Simulation summary

Task: estimate the DFT-r2SCAN result for Sn4AsI5 in C2/m.
Answer: cell volume per atom 38.0 Å^3/atom

As measured, LaCuO2 (R-3m) has a volume of 18.10 Å³/atom (diffraction).
Q: What does SevenNet-l3i5 (machine-learned potential) give for LaCuO2 in P63/mmc?
A: The cell volume per atom is 18.3 Å^3/atom.

Measurements on Ag2ZnSiO4 (Pc) find a volume of 12.98 Å³/atom (diffraction).
Q: What does N12 give for Ag2ZnSiO4 in I-42m?
A: The cell volume per atom is 12.7 Å^3/atom.

Task: estimate the DFT-HSE06 result for PtCuCo2W2Ti2 in Fmmm.
Answer: cell volume per atom 13.6 Å^3/atom

Task: estimate the DFT-r2SCAN result for SnAl2Te in I-42d.
Answer: cell volume per atom 30.3 Å^3/atom

Q: What does rSCAN give for ScCoRhSi2 in I-4m2?
A: The cell volume per atom is 14.5 Å^3/atom.

Task: estimate the DFT-PBEsol result for Sc2LiNaTe4 in I-4.
Answer: cell volume per atom 35.2 Å^3/atom

Q: What does optB88-vdW give for Y2Sb in P4/nmm?
A: The cell volume per atom is 28.1 Å^3/atom.